Simulation summary

According to HSE06, a thin film exposing the (11-20) face of silver indium selenide (about 9 Å thick, orientation given in the ordered crystal's axes, with sulfur in place of the outermost selenium) has an ionization potential of 6.1 eV.
At the HSE06 level, the Va(Si)^{×} defect (next to 4 Ge) in C1 Ge5 Si6 [C222] (24-atom simulation cell, with respect to the elemental phases) (remark: doubtful: it includes the strain energy of another functional's geometry) shows a formation energy of 2.9 eV.
At the HSE06 level, a Bi3 In1 Se6(010) slab [P2_1/m] (6.2 Å thin film) shows a calculated band gap of 1.8 eV. Experiment gives Bi1.5In0.5Se3 (alloy, R-3m) a band gap of 0.6 eV (film, optical).
At the rev-vdW-DF2 level, Nb3TeSe [Fmm2] (remark: doubtful: the average over energy may be far from the value at the Fermi level itself, and can even change the other way) shows a density of states within about 0.4 eV of the Fermi level of 0.559 states/eV per atom.
According to r²SCAN+SOC, the Y(La) defect (11-fold site) in Co1 Ge2 La2 [C2/m] (1/12 substitution) (remark: doubtful: it includes the strain energy of another functional's geometry) has a substitution energy of 0.1 eV.
At the EAM (force field) level, Ag2 Cu1 Mg1 [I-4m2] shows an elastic constant C44 of 42.95 GPa and a Poisson's ratio (Hill average) of 0.386.
According to HSE06, a Ga1 In1 Sb2(110) slab [Pmc2_1] (3.9 Å thin film) (remark: doubtful: it includes the strain energy of another functional's geometry) has a surface energy of 0.3 J/m2.
At the PET-OMAD-S (machine-learned potential) level, Al1 Ga5 In2 P6 Sb2 [Pm] shows a volume of 23 Å³/atom.
At the r²SCAN+SOC level, the Li(i)^{×} defect in Hf1 Mg1 N8 Sc6 [C2/m] (48-atom simulation cell, with respect to the elemental phases) (remark: doubtful: it includes the strain energy of another functional's geometry) shows a formation energy of 2.3 eV.
According to r²SCAN+D3(BJ)-ATM, a neutral Br-on-Cl antisite in a sheet of AgBrCl (36-atom cell, from the pure elements) (remark: doubtful: it includes the strain energy of another functional's geometry) has a formation energy of 0.1 eV.
At the rVV10 level, a neutral S vacancy (site 2 of 5) in Hf2Zr2TaS10 [P-3m1] (45-atom cell, from the pure elements) shows a formation energy of 2.6 eV.
At the PET-OMAD-S (machine-learned potential) level, sodium thioarsenate [Pmn2_1] shows a shear modulus (Hill average) of 5.20 GPa, a Young's modulus (Hill average) of 14.51 GPa, a highest zone-centre vibration of the computed cell of 414.9 cm⁻¹, a Poisson's ratio (Hill average) of 0.394, a longitudinal speed of sound in a polycrystal of 3.777 km/s and a transverse speed of sound in a polycrystal of 1.577 km/s.
At the rev-vdW-DF2 level, Ir1 Pt2 S6 [C2/m] shows a density of states within about 0.2 eV of the Fermi level of 0.447 states/eV per atom.
According to r2SCAN, a cubic calcium hexafluorozirconate(110) slab [Fm-3m] (12.0 Å thin film) has an electron affinity of 2.8 eV.
At the PBEsol level, a Mn1 Mo1 P2(11-20) slab [P6_3/mmc] (6.4 Å thin film) shows a density of states within about 0.2 eV of the Fermi level of 0.964 states/eV per atom, a spin polarisation near the Fermi level of 4.38 % and a largest spin moment on one atom of 1.216 μB.
At the optB86b-vdW level, an As1 Hf1 Rh1(010) slab [Pnma] (7.8 Å thin film) shows a work function of 4.5 eV.
According to PET-OMAD-S (machine-learned potential), an Ag8 Pt1(001) slab [I4/mmm] (6.0 Å thin film) has a surface energy of 1.3 J/m2.
According to r2SCAN, a Ca1 Tl3(111) slab [Pm-3m] (22.0 Å thin film) has a density of states within about 0.2 eV of the Fermi level of 0.548 states/eV per atom.
At the HSE06@PBE level, Bi1 I2 S2 Sb1 [Pmn2_1] shows a calculated smallest direct gap of 2.394 eV.
According to HSE06, the Te(Pb)^{×} defect (site 3 of 4) in Pb8 Se5 Te3 [R-3m] (48-atom supercell) has a calculated widest gap near the Fermi level of 0.545 eV and a calculated gap between filled and empty levels of 0.545 eV.
According to PBEsol+D3(BJ), Al2Te2BrI [Cm] has a calculated widest gap near the Fermi level of 1.734 eV and a calculated gap between filled and empty levels of 1.734 eV.
According to HSE06, the Ga(Sn) defect in La1 Pt3 Sn1 [P2] (1/6 substitution) has a density of states within about 0.4 eV of the Fermi level of 0.345 states/eV per atom.
According to PBEsol, the Va(Se)^{×} defect (site 2 of 2) in As1 Bi3 Se2 [C2/c] (36-atom supercell) has a density of states within about 0.4 eV of the Fermi level of 0.409 states/eV per atom.
At the PBEsol level, a neutral Al-on-Si antisite in CoAlSi [F-43m] (24-atom cell) shows a density of states within about 0.4 eV of the Fermi level of 0.631 states/eV per atom.